Formula	Symmetry	System	Method	Remark	Result	lab value
ordered MgS<sub>0.25</sub>Se<sub>0.5</sub>Te<sub>0.25</sub>	I-42m	-	SCAN0	-	calculated lowest direct bandgap 4.395 eV	-
GeNb<sub>7</sub>	I4/mmm	ε_[110] = +1.5%, uniaxial	r2SCAN meta-GGA	-	volume 17.7 Å³/atom	-
ordered Sr<sub>0.5</sub>Ca<sub>0.5</sub>NbO<sub>3</sub>	I-42m	-	r2SCAN+rVV10	-	calculated band gap E<sub>g</sub> 0.00 eV	-
AgSnY	P6<sub>3</sub>mc	under biaxial strain of +3.6% in the (0001) plane, other dimensions fixed	BLYP	-	calculated band gap E<sub>g</sub> 0.00 eV	-
Al<sub>2</sub>CrFe<sub>5</sub>	I4/mmm	under uniaxial strain of +2.4% in the [001] direction, other dimensions fixed	PBEsol+DMFT	-	maximum PM-phase persistent d-shell moment 1.898 μ_B; largest instantaneous d-shell magnetic moment 2.375 μ_B	-
S<sub>2</sub>Se<sub>4</sub>W<sub>3</sub>	P3m1	under uniaxial strain of +1.5% in the [11-20] direction, other dimensions fixed	HSE06+D3	-	calculated band gap E<sub>g</sub> 1.06 eV	-
BaCaP<sub>2</sub>Zn	Cmc2<sub>1</sub>	-	PBEsol+D3	doubtful: it includes the strain energy of another functional's geometry	E<sub>form</sub> -1.03 eV per atom	-
BiCrS<sub>2</sub>	R-3m	-	r2SCAN+rVV10	-	electronic DOS in a window of about ±0.4 eV centered on the Fermi energy 0.131 states/eV per atom; highest spin moment of any atom 2.867 μ_B	-
GaPtV	Cmcm	under uniaxial strain of -4.5% in the [010] direction, other dimensions fixed	r2SCAN meta-GGA	-	net magnetic moment μ 0.00 Bohr magnetons per atom	-
BiPTeZn	R-3m	+1% equibiaxial strain in (0001)	TPSSh	-	calculated lowest direct bandgap 0.889 eV	-
GaIn<sub>5</sub>P<sub>6</sub>	P3m1	-2% equibiaxial strain in (0001)	GFN1-xTB (tight binding)	-	energy relative to the unstrained structure 8.559 meV/atom; mean in-plane stress σ<sub>∥</sub> (positive = tensile) -2.681 GPa	-
C<sub>8</sub>H<sub>2</sub>Cl<sub>4</sub>O<sub>4</sub>	C2/m	3 GPa	r2SCAN+rVV10	doubtful	electron effective mass m* 2.00 m_e	-
GaMgPt<sub>6</sub>	P4/mmm	-	HSE06 hybrid DFT	-	E<sub>form</sub> -0.64 eV per atom	-
HfAg3	P4/nmm	-	DFT (PBEsol)	-	volume 17.9 Å³/atom	-
Pd<sub>6</sub>SbTe<sub>2</sub>	I4mm	2.5 GPa	HSE06 hybrid DFT	-	volume 18.6 Å³/atom	-
Cu<sub>2</sub>NiSe<sub>4</sub>Si	Pmn2<sub>1</sub>	-	MACE-MPA-0 (machine-learned potential)	-	E<sub>form</sub> -0.28 eV per atom	-
Fe2Mn	C2/m	-	HSE03	-	calculated band gap E<sub>g</sub> 0.00 eV	-
Cs<sub>2</sub>PdSe<sub>2</sub>	Immm	-	SevenNet-l3i5+D3(BJ) (machine-learned potential)	-	E<sub>form</sub> -0.91 eV per atom	-
Co<sub>2</sub>Mo<sub>3</sub>Ru<sub>10</sub>Ta	I4/mmm	5 GPa	PET-MAD-S 1.6 (machine-learned potential)	-	volume 13.5 Å³/atom	-
Cu<sub>2</sub>LaNaSb<sub>2</sub>	P-3m1	-	optB88-vdW	-	electronic DOS in a window of about ±0.2 eV centered on the Fermi energy 0.128 states/eV per atom	-
BaP2O4H4	Ccce	-	BLYP+D3(BJ)	doubtful: it relaxed to a cell whose proportions differ from the given one's by over 8%	electron effective mass m* 0.58 m_e	-
BiSb<sub>3</sub>Y<sub>4</sub>	P2/c	-	rMS-RPBEl	doubtful: it includes the strain energy of another functional's geometry	E<sub>form</sub> -1.15 eV per atom	-
Pb4CdS3Se2	R3m	-0.75% biaxial strain in the (11-20) plane	HSE06 hybrid DFT	-	lattice parameter c 51.10 Å; ρ<sub>calc</sub> 7.612 g/cm³; mean NN distance 2.905 Å; shortest Cd–neighbor distance in the first coordination shell 2.749 Å; maximum distance from Cd to its first-shell neighbors 2.889 Å; out-of-plane strain ε<sub>⊥</sub> for the (11-20) orientation 0.797 %	-
As<sub>4</sub>TeY<sub>5</sub>	Immm	-	PET-OMat-S (machine-learned potential)	-	E<sub>form</sub> -1.55 eV per atom	-
Ag2Te2Se	C2/m	-4.5% biaxial strain in the (001) plane, other dimensions held	r2SCAN meta-GGA	-	electronic DOS in a window of about ±0.2 eV centered on the Fermi energy 0.442 states/eV per atom; mean in-plane stress σ<sub>∥</sub> (positive = tensile) -6.243 GPa	-
Mo<sub>8</sub>Nb<sub>2</sub>Ta	C2/m	+1% equibiaxial strain in (001)	DFT (PBEsol)	-	calculated band gap E<sub>g</sub> 0.00 eV	-
Al<sub>3</sub>Pu	Pm-3m	-	r2SCAN meta-GGA	not the ground state; doubtful	electronic DOS in a window of about ±0.2 eV centered on the Fermi energy 1.281 states/eV per atom; spin polarisation of the electronic states near the Fermi level 69.33 %; highest spin moment of any atom 4.847 μ_B	-
CSc<sub>2</sub>Sr<sub>4</sub>	I4<sub>1</sub>/amd	4.5 GPa	DFT (PBEsol)	-	volume 29.3 Å³/atom	-
IrO<sub>4</sub>W	Cmmm	-0.5% equibiaxial strain in (100)	PET-OMAD-S (machine-learned potential)	-	energy relative to the unstrained structure 0.940 meV/atom; mean in-plane stress σ<sub>∥</sub> (positive = tensile) -2.858 GPa	-
MgPb<sub>3</sub>Se<sub>2</sub>Te<sub>2</sub>	Cmm2	-	DFT (PBEsol)	doubtful	electron effective mass m* 0.12 m_e	-
NaNdO<sub>2</sub>	R-3m	3 GPa	optPBE-vdW	doubtful: the run may have ended in a false, metastable or unconverged electronic or spin state	electronic DOS in a window of about ±0.2 eV centered on the Fermi energy 0.916 states/eV per atom; average v<sub>F</sub> 1.019 10⁵ m/s; spin polarisation of the electronic states near the Fermi level 100 %	-
A15 Nb<sub>3</sub>Sb	-	ε_[001] = +2%, uniaxial	r2SCAN meta-GGA	-	volume 18.6 Å³/atom	unstrained Nb3Sb (Pm-3n): volume = 18.24 Å³/atom (diffraction)